First-principles data

crystal	space group	system	functional	remark	result	observed
BeCd4Zn3Te8	Pm	-2% biaxial strain in the (100) plane	PET-MAD-S 1.6 (machine-learned potential)	-	energy relative to the unstrained cell 5.713 meV/atom; mean in-plane stress, positive in tension -1.511 GPa	-
KAu3S2	C2/m	-	r2SCAN	-	formation energy -0.39 eV per atom	-
SiGe3	P-6m2	+2% uniaxial strain along [1-100]	MACE-MPA-0 (machine-learned potential)	without LO-TO splitting	highest zone-center phonon 389 cm⁻¹	-
WS₂ (tungsten sulfide)	P6₃/mmc	-	PBE+D3(BJ)	-	lattice constant a 3.154 Å; lattice constant c 12.13 Å; density 7.882 g/cm³; mean distance to the nearest neighbour 2.407 Å; shortest distance from S to its first shell of neighbours 2.407 Å; longest distance from S to its first shell of neighbours 2.407 Å	a = 3.15, c = 12.27 Å (2H), density = 7.7325 g/cm³ (molybdenite, 299 K, X-ray diffraction)
Na2LiSe3	Cmcm	on the lattice of Na2LiS3	PBE	-	calculated band gap 0.00 eV	-
O8 Si3 Sn1	Fmm2	at 3 GPa	LDA	doubtful	hole mass (harmonic mean over directions) 1.984 m_e	-
YSc₂AlN₄ (yttrium scandium aluminum nitride)	C2	+0.75% biaxial strain in the (100) plane	PET-MAD-S 1.6 (machine-learned potential)	-	energy relative to the unstrained cell 1.866 meV/atom; mean in-plane stress, positive in tension 3.347 GPa	-
VCoB₂ (vanadium cobalt boride)	I-4m2	at 2.5 GPa	PBEsol	-	density of states within about 0.2 eV of the Fermi level 0.493 states/eV per atom	-
Pb₂TiSnO₆ (lead titanium tin oxide)	Pmm2	+1.2% biaxial strain in the (001) plane	PBEsol	-	calculated band gap 2.07 eV	-
O4 Si1 Sn1	P2₁	-	LDA	-	electron effective mass 0.59 electron masses	-
ScInGaN₃ (scandium indium gallium nitride)	C2/m	-	PBE	-	electron effective mass 0.20 electron masses	-
NaYF₄ (sodium yttrium fluoride)	R-3m	-	PBEsol	-	shear modulus (Hill average) 32.08 GPa; Young's modulus (Hill average) 80.21 GPa; elastic constant C11 130.5 GPa; elastic constant C12 45.24 GPa; elastic constant C13 25.22 GPa	-
Sr2MgReO6	Fm-3m	-	PBE	-	lattice constant a 7.973 Å; density 6.314 g/cm³; mean distance to the nearest neighbour 2.123 Å; shortest distance from Sr to its first shell of neighbours 2.819 Å; longest distance from Sr to its first shell of neighbours 2.819 Å	-
RuFe₃Si₄ (ruthenium iron silicide)	R3	+1% biaxial strain in the (0001) plane	PBEsol	without LO-TO splitting	highest zone-center phonon 475 cm⁻¹	-
Ge2 O8 Si1 Sn1	C2	-	PBE	-	hole mass (harmonic mean over directions) 3.685 m_e	-
Sn₂ZrTiO₆ (tin zirconium titanium oxide)	P4mm	-	GW (G₀W₀@PBE)	-	calculated band gap 2.21 eV	-
body-centered cubic V	-	-	rSCAN	-	calculated band gap 0.00 eV	band gap = 0 eV (a metal, no gap)
BaCaTi2O6	Fm-3m	-	PBEsol	-	lattice constant a 7.839 Å; density 5.089 g/cm³; mean distance to the nearest neighbour 2.122 Å	-
Mg-La compound Mg₇La	P4/mmm	+2% biaxial strain in the (001) plane	PBE+D4	-	volume 25.6 Å³ per atom	-
NiAs-type NiSe	-	-	SCAN	-	density of states within about 0.2 eV of the Fermi level 0.622 states/eV per atom; mean Fermi velocity 4.219 10⁵ m/s	-
Ba2PbSnO6	P4/mmm	-	PBE	doubtful	density of states within about 0.2 eV of the Fermi level 0.052 states/eV per atom	-
B2 Si1 V5	I4/mcm	+1% uniaxial strain along [110]	r2SCAN	-	mean transverse strain -0.212 %	-
NbVN2	Pmm2	-0.5% uniaxial strain along [100]	PBEsol	-	volume 9.5 Å³ per atom	-
MgCd₂SnO₄ (magnesium cadmium tin oxide)	Amm2	-	HSE06@PBE	-	calculated smallest direct gap 1.164 eV	-
Rh₂O₃ (rhodium oxide)	R-3c	-	PBEsol	-	volume 10.6 Å³ per atom	-
Al2 As1 In2 Sb3	Pmm2	-1.6% biaxial strain in the (100) plane	PBE	-	electron effective mass 0.06 electron masses	-
Se1 Te1 W1	P6₃mc	-	TASK	-	electron effective mass 0.44 electron masses	-
As1 In4 N3	P-43m	-	GFN1-xTB (tight binding)	without LO-TO splitting	highest zone-center phonon 413 cm⁻¹	-
Cd5 Mn1 Se2 Te4	Cm	-	PBE	-	formation energy -0.46 eV per atom	-
C15 ZrMo₂	-	+0.8% biaxial strain in the (001) plane	PET-OMat-S (machine-learned potential)	-	volume 18.5 Å³ per atom	unstrained ZrMo2 (Fd-3m): volume = 18.20 Å³/atom (diffraction)
S1 Se1 W1	P-6m2	-	HSE06	-	calculated band gap 1.36 eV	S1 Se1 W1 (P3m1): optical gap = 1.9 eV (film, 1 layer, 0 K, photoluminescence)
Sb2RuAlO6	C2/m	-	PW91	-	volume 12.1 Å³ per atom	-